1. NaIn(TeO3)2 (Pbca): DFT (r2SCAN) formation energy -1.48 eV per atom
2. rock-salt LiBr (Fm-3m): r2SCAN+rVV10 formation energy -1.74 eV per atom; vs measured: formation enthalpy = -350 kJ/mol (cubic)
3. Fe3Si (Fm-3m): PBE+D3 formation energy -0.39 eV per atom; vs measured: formation enthalpy = -93.8 kJ/mol (298 K)
4. Tl4Nb2S11 (P-1): r2SCAN, corrected for spin-orbit coupling formation energy -0.63 eV per atom
5. stannite Cu2CdSnSe4 (I-42m): HSE06, corrected for spin-orbit coupling formation energy -0.50 eV per atom
6. HfAg (P4/nmm): DFT (PBEsol) formation energy -0.15 eV per atom
7. calcite CaCO3 (R-3c): DFT (r2SCAN) formation energy -2.43 eV per atom; vs measured: formation enthalpy = -1207.6 kJ/mol (298 K)
8. dithallium oxide (Tl$_{2}$O) (R$\bar{3}$m): r2SCAN0 formation energy -0.60 eV per atom; vs measured: formation enthalpy = -41.9 kcal/mol (298 K)
9. Ba$_{2}$ZnV$_{2}$O$_{8}$ (P2$_{1}$/c): SCAN formation energy -2.86 eV per atom
10. berthierite (FeSb$_{2}$S$_{4}$) (Pnma): r2SCAN0 formation energy -0.50 eV per atom; vs measured: formation enthalpy = -256.2 kJ/mol (298.15 K, critical compilation of equilibrium and calorimetric data)
11. TiMn2 (P63/mmc): r2SCAN+rVV10 formation energy -0.15 eV per atom; vs measured: formation enthalpy = -87 kJ/mol, or -0.3 eV per atom (give or take 0.023, at 298 K, by drop calorimetry)
12. Co2FeGa (Fm-3m), on the r2SCAN structure: RPA (remark: from ferromagnetic hcp Co) formation energy -0.24 eV per atom; vs measured: formation enthalpy = -103 kJ/mol (give or take 0.027, at 298 K, by direct synthesis calorimetry)
13. Bi$_{2}$Hg$_{3}$S$_{2}$Cl$_{8}$ (C2/m): rVV10 formation energy -0.86 eV per atom
14. CsCdInTe$_{3}$ (C2/c): DFT (PBE) formation energy -0.66 eV per atom
15. TlAsSe2 (#14): optB86b-vdW formation energy -0.23 eV per atom
16. Ba3Bi2TeO9 (P-3c1): DFT (PBEsol) formation energy -2.00 eV per atom
17. cerous oxide (Ce$_{2}$O$_{3}$) (P$\bar{3}$m1): revTPSS formation energy -3.29 eV per atom; vs measured: formation enthalpy = -1796.2 kJ/mol (298 K)
18. spinel silver tungsten oxide: r2SCAN+D3 (remark: D3 may have made this false) formation energy -1.39 eV per atom; vs measured: Ag2WO4 (phase not stated): formation enthalpy = -965.71 kJ/mol, or -1.4298 eV/atom
19. Ba$_{3}$Dy$_{2}$P$_{4}$S$_{16}$ (Pbcn): BEEF-vdW formation energy -1.23 eV per atom
20. Ba(IO$_{3}$)$_{2}$·H$_{2}$O (C2/c): PBE0 formation energy -1.01 eV per atom; vs measured: formation enthalpy = -1337 kJ/mol for Ba(IO3)2(H2O) (monoclinic, 298 K)
21. α-silver gallate: SCAN formation energy -1.40 eV per atom
22. CsLu7Se11 (Cmce): SCAN formation energy -2.01 eV per atom
23. CaMg$_{2}$ (P6$_{3}$/mmc): DFT (PBE) formation energy -0.13 eV per atom; vs measured: formation enthalpy = -39.3 kJ/mol
24. lithium fluoride (LiF) (Fm$\bar{3}$m): MS2 formation energy -2.95 eV per atom; vs measured: formation enthalpy = -144.7 kcal/mol (298 K)